DFT results

## Ga4TeSeS2 in P3m1, +1% biaxial strain in the (0001) plane
rVV10 results
unit-cell edge length a: 3.880 Å
c: 15.79 Å
calculated density: 4.433 g/cc
avg. NN distance r_NN: 2.488 Å
minimum distance from S to its nearest neighbors: 2.442 Å
longest S–X distance (X = first-shell neighbor): 2.446 Å

## CoNi4Si10 in R-3m, -2.4% biaxial strain in the (0001) plane
BLYP results
calculated electronic band gap: 0.0 eV

## CaSnPbCl6 in P312, +1.2% biaxial strain in the (0001) plane
DFT-PBE results
directional harmonic mean hole mass ⟨1/m_h*⟩⁻¹: 0.854 m0

## Ge3Pb5O8 in Imm2
DFT-PBE results
directional harmonic mean hole mass ⟨1/m_h*⟩⁻¹: 2.029 m0

## GaAl2P2As in Imm2
PBE+D3(BJ) results
calculated electronic band gap: 1.5 eV

## polar orthorhombic ZrO2, -1.6% uniaxial strain along [001]
BLYP results
calculated electronic band gap: 3.9 eV
measured: unstrained ZrO2 (P21/c): band gap 5.5 eV

## InAl11 in Amm2
PET-OMat-S (machine-learned potential) results
modulus of rigidity (Hill average): 9.71 GPa
E_Hill: 27.80 GPa

## In2AlBi3 in P3m1
DFT-PBEsol results
calculated density: 6.821 g/cc
avg. NN distance r_NN: 2.826 Å
unit-cell edge length a: 4.666 Å
c: 11.41 Å
Bi-site bond distance averaged over the first neighbor shell: 2.848 Å